Calculated properties

With LDA, we obtain for monoclinic Rh3 Te4 [C2/m] (remark: doubtful: it includes the strain energy of another functional's geometry) an E_form of -0.3 eV/atom.
Calculations on hexagonal elemental tin (Sn) [P63/mmc] with LDA yield an average DOS within approximately ±0.4 eV of the Fermi level of 0.097 states/eV per atom.
With PBE, we obtain for the (10-10) face of hexagonal zirconium(III) nitride (ZrN) [P63/mmc] (11.0 Å thick film) (remark: doubtful: it includes the strain energy of another functional's geometry) a surface formation energy of 1.5 J m-2.
Experimentally, Ge1 Pd1 Ti1 (P-62m) has a volume of 15.52 Å³/atom (293 K, diffraction). With PBEsol, we obtain for hexagonal Ge1 Pd1 Ti1 [P-62m] an atomic volume of 15 Å3/atom.
Calculations on triclinic Al1 As4 Ga3 [P1] (biaxial ε_∥ = +1% in (001) ∥ {311}_cubic) with PBEsol yield a lattice constant a of 4.047 Å, a cell length b of 6.893 Å and a cell parameter along the c axis of 7.005 Å.
Calculations on the (11-20) face of rhombohedral dicesium oxide (Cs2O) [R-3m] (8.5 Å thick film) with PBE yield a surface formation energy of 0.1 J m-2.
With revPBE+D3(BJ), we obtain for a neutral Sb vacancy (VSb) in CuPt-ordered Ga2AsSb (28-atom supercell) an average DOS within approximately ±0.4 eV of the Fermi level of 0.141 states/eV per atom.
Calculations on the (110) surface of BeZnO2 [I-42d] (6.1 Å film) with PBEsol yield a theoretical energy gap of 2.6 eV.
In experiments on InP (F-43m), the ionisation energy is 5.85 eV. Calculations on the (10-10) face of wurtzite indium monophosphide (3.6 Å thick film) with PBE yield an IP of 5.3 eV.
With rev-vdW-DF2, we obtain for the (10-10) face of trigonal C2 Cr1 Mo1 [P-3m1] (7.3 Å thick film) (remark: doubtful) an average DOS within approximately ±0.2 eV of the Fermi level of 0.544 states/eV per atom.
Calculations on a neutral Al vacancy (site 2 of 3) in BAl5N6 [R3] (48-atom cell) with PBE yield a total magnetic moment per cell of 3.001 μ_B and a largest on-site spin moment of 0.478 μ_B.
Experimentally, VO2 (P42/mnm) has a volume of 9.77 Å³/atom (diffraction). With PET-OMat-S (machine-learned potential), we obtain for rutile VO2 [P42/mnm] (remark: doubtful: it relaxed to a cell whose proportions differ from the given one's by over 8%) an atomic volume of 10 Å3/atom.
Experiment gives bulk PbSe (Fm-3m) a band gap of 0.28 eV (direct). Calculations on the (001) face of rock-salt lead monoselenide [Fm-3m] (15.4 Å thick film) with HSE06 yield a theoretical energy gap of 1.1 eV.
With PBE, we obtain for the (100) face of tetragonal As1 O1 Y1 Zn1 [P4/nmm] (7.9 Å thick film) a conduction band minimum below the vacuum level of 2.7 eV.
With PBE, we obtain for the (010) face of orthorhombic Mo1 Ta1 Zr1 [Cmmm] (13.9 Å thick film) a mean nearest-neighbour distance of 2.696 Å, a z_max − z_min of the slab's atomic positions of 11.46 Å and a shortest nearest-neighbor distance of 2.585 Å.
Calculations on a sheet of monoclinic Ge4 S2 Se1 Te1 [Pm] (layer number N = 1) with rev-vdW-DF2 yield a cleaving energy of 0.5 J m-2.
Calculations on Co4SiGe3 [Im-3m] with PBEsol yield an average DOS within approximately ±0.4 eV of the Fermi level of 0.688 states/eV per atom, a near-E_F spin polarization of -31.57 %, a largest on-site spin moment of 0.625 μ_B and an energy relative to the composition-weighted average of CoSi and CoGe in their Pm-3m forms of 26.17 meV per atom.
Calculations on Sr substituting for Ba in 2H-BaCoO3 [P63/mmc] (16.7% Sr) with r2SCAN yield a near-E_F spin polarization of -93.08 %, a total magnetic moment per cell of 6.001 μ_B and a largest on-site spin moment of 0.795 μ_B.
When Mo (Im-3m) is measured, a = 3.147 Å (body-centred cubic) and the density is 10.2 g/cm³ (bc cubic, 293 K). Calculations on bcc molybdenum with PBE yield a lattice constant a of 3.162 Å, a mass density of 10.08 g/cm³, a mean nearest-neighbour distance of 2.738 Å and an average bond length from Mo to its 8 closest atoms of 2.738 Å.
With r²SCAN+rVV10, we obtain for the (11-20) face of rhombohedral Br3 Cl3 Cs2 Ti1 [R3m] (11.1 Å thick film) a conduction band minimum below the vacuum level of 4.9 eV.
Experimentally, Co (β (HCP), P63/mmc) has a mean surface energy of 2.1 J/m². Calculations on the (0001) face of hcp cobalt metal (10.1 Å thick film) with SevenNet-0 (machine-learned potential) yield a surface formation energy of 1.8 J m-2.
With PBEsol, we obtain for a sheet of Mo3WSe2Te6 a mean nearest-neighbour distance of 2.662 Å, a thickness d from the bottommost to the topmost atom of 4.136 Å, a lattice constant a of 6.754 Å, a cell length b of 12.22 Å, an average bond length from W to its 8 closest atoms of 2.744 Å and an average bond length from Mo to its 8 closest atoms of 2.725 Å.
In the lab, HgS (F-43m) shows an optical gap of 0.54 eV (film, absorption edge from transmission and reflection). Calculations on beta-mercury(II) sulfide [F-43m] with HSE06 yield a theoretical energy gap of 0.4 eV.
Calculations on Sb substituting for Mg (SbMg) in chalcopyrite magnesium silicon nitride (1 out of 10) with r2SCAN yield a total magnetic moment per cell of 1 μ_B and a largest on-site spin moment of 0.262 μ_B.